Q: What does hybrid DFT (HSE06) give for NaSrSb (P63/mmc)?
A: The calculated band gap Eg is 0.3 eV.

Task: estimate the PET-MAD-S 1.6 (machine-learned potential) result for ZrCdMg2 (P4/mmm).
Answer: stiffness matrix element C44 47.60 GPa and Voigt-Reuss-Hill Poisson ratio ν_VRH 0.327

Task: estimate the DFT (LDA) result for rock-salt ZnS (started as rocksalt).
Answer: average volume per atom 15 Å³ per atom
As measured, ZnS (16-layer polytype, P63mc) has a volume of 19.78 Å³/atom (diffraction).

Task: estimate the PET-OMat-S (machine-learned potential) result for tetragonal Ca2Au4GaGe3 (No. 115) (at 8 GPa).
Answer: average volume per atom 19 Å³ per atom

Task: estimate the DFT (r2SCAN) result for orthorhombic Nb2TiCrN4 (No. 74).
Answer: density of states within about 0.4 eV of the Fermi energy 0.461 states/eV per atom, spin polarisation of the electronic states near the Fermi level 15.52 % and maximum spin magnetic moment on a single atom 2.627 Bohr magnetons

Task: estimate the M11-L result for tetragonal VS (No. 109) (on the lattice of NbS).
Answer: density of states within about 0.2 eV of the Fermi energy 1.454 states/eV per atom and average vF 1.387 10⁵ m/s

Task: estimate the rev-vdW-DF2 result for tetragonal SrIrGe3 (No. 107) (+1.5% uniaxial strain along [110]).
Answer: density of states within about 0.2 eV of the Fermi energy 0.337 states/eV per atom

Q: What does PET-OMat-S (machine-learned potential) give for orthorhombic AgAlSTe (No. 24)?
A: The K0 is 44 GPa.

Q: What does DFT (r2SCAN) give for PNO (I212121)?
A: The aggregate shear-wave velocity VS is 4.675 km s⁻¹ and the Debye temperature derived from elastic moduli is 658.0 K.

Q: What does sX-LDA give for tetragonal ScSi2 (No. 139) (remark: doubtful: it includes the strain energy of another functional's geometry)?
A: The E − E(Cmcm) is 272.3 meV/atom.

Q: What does DFT (r2SCAN) give for monoclinic La4PdO7 (No. 12) (+0.5% uniaxial strain along [001])?
A: The average volume per atom is 15 Å³ per atom.
Experimentally, unstrained La4PdO7 (C2/m) has a volume of 15.51 Å³/atom (diffraction).

Task: estimate the DFT (r2SCAN) result for Ge2Sb2Se5 (Cm) (+1.5% uniaxial strain along [100], other dimensions held) (remark: doubtful: the cells may differ in a second way, such as a distortion that only some of them made, so their differences needn't come from the stated change).
Answer: average nearest-neighbor distance ⟨dNN⟩ 2.610 Å, shortest Sb–X distance (X in the first shell) 2.609 Å and maximum distance from Sb to its first-shell neighbors 3.220 Å

Q: What does r2SCAN+D3(BJ) give for tetragonal F (No. 87) (at 4 GPa)?
A: The (V − V0)/V0 is -18.66 %.

Q: What does PET-MAD-S 1.6 (machine-learned potential) give for trigonal Cd2SSe (No. 156)?
A: The average volume per atom is 27 Å³ per atom.

Q: What does hybrid DFT (HSE06) give for orthorhombic CsUAgS3 (No. 63) (remark: doubtful)?
A: The calculated band gap Eg is 2.2 eV.

Q: What does HSE12s give for tetragonal ZrPd2In (No. 123)?
A: The density of states within about 0.2 eV of the Fermi energy is 0.438 states/eV per atom and the average vF is 4.512 10⁵ m/s.

Q: What does DFT (r2SCAN) give for orthorhombic MnPt4CoNi3 (No. 44) (+2% biaxial strain in the (001) plane)?
A: The density of states within about 0.2 eV of the Fermi energy is 0.786 states/eV per atom, the spin polarisation of the electronic states near the Fermi level is -35.50 %, the maximum spin magnetic moment on a single atom is 3.905 Bohr magnetons, the elastic strain energy is 11.57 meV/atom and the mean biaxial stress (tension positive) is 6.712 GPa.

Task: estimate the vdW-DF-cx result for As2SSe2 (C2/m) (at 1 GPa).
Answer: hole eff. mass (directional harmonic avg.) 0.319 m₀

Q: What does r2SCAN+D3(BJ) give for Ce2GeCl2 (P-3m1) (at 2 GPa)?
A: The average volume per atom is 26 Å³ per atom.

Q: What does AM05 give for tetragonal YRh2Si2 (No. 139)?
A: The density of states within about 0.4 eV of the Fermi energy is 0.431 states/eV per atom.

Q: What does MGGAC give for tetragonal In3Ga2Sb4As (No. 119)?
A: The hole eff. mass (directional harmonic avg.) is 0.140 m₀.

Q: What does r2SCAN+D3(BJ)-ATM give for monoclinic C8H6Te2 (No. 14)?
A: The calculated band gap Eg is 2.1 eV.

Task: estimate the MACE-MPA-0 (machine-learned potential) result for FeCo3Ni (P21/m).
Answer: lowest zone-centre optic mode frequency (negative when imaginary) 144.2 cm-1

Task: estimate the hybrid DFT (HSE06) result for orthorhombic Mg3HfTi2Cu6 (No. 65) (remark: doubtful: it includes the strain energy of another functional's geometry).
Answer: E_f -0.1 eV atom⁻¹

Task: estimate the r2SCAN+D3(BJ) result for trigonal VSn3Se8 (No. 164) (-2.25% biaxial strain in the (0001) plane, other dimensions held).
Answer: net spin moment 0.1 Bohr magnetons per atom

Q: What does DFT (r2SCAN) give for V3Te4 (C2/m) (+4.5% shear strain between [100] and [010])?
A: The density of states within about 0.2 eV of the Fermi energy is 0.544 states/eV per atom, the spin polarisation of the electronic states near the Fermi level is 17.49 % and the maximum spin magnetic moment on a single atom is 2.230 Bohr magnetons.

Task: estimate the rev-vdW-DF2 result for Sn4S3Se (Pmm2) (on the lattice of Pb4S3Se).
Answer: calculated band gap Eg 0.6 eV
As measured, SnS0.75Se0.25 (alloy, orthorhombic, Pnma) has a smallest direct gap of 1.2 eV (film, UV-Vis transmission).

Task: estimate the r2SCAN+SOC result for monoclinic La6Bi3PSe2 (No. 12).
Answer: average volume per atom 32 Å³ per atom

Q: What does hybrid DFT (HSE06) give for tetragonal BeCN2 (No. 122) (-0.75% biaxial strain in the (001) plane)?
A: The calculated Eg (direct) is 5.882 eV, the hole eff. mass (directional harmonic avg.) is 1.648 m₀, the elastic strain energy is 0.537 meV/atom and the mean biaxial stress (tension positive) is -0.942 GPa.

Q: What does DFT (LDA) give for orthorhombic Mo2NiPt (No. 25) (at 4 GPa)?
A: The calculated band gap Eg is 0.0 eV.

Task: estimate the r2SCAN+rVV10 result for monoclinic Rb2Ge2Se5 (No. 14).
Answer: calculated band gap Eg 2.3 eV

Task: estimate the DFT (r2SCAN) result for cubic Re3Ir (No. 221) (+1% biaxial strain in the (001) plane).
Answer: average volume per atom 15 Å³ per atom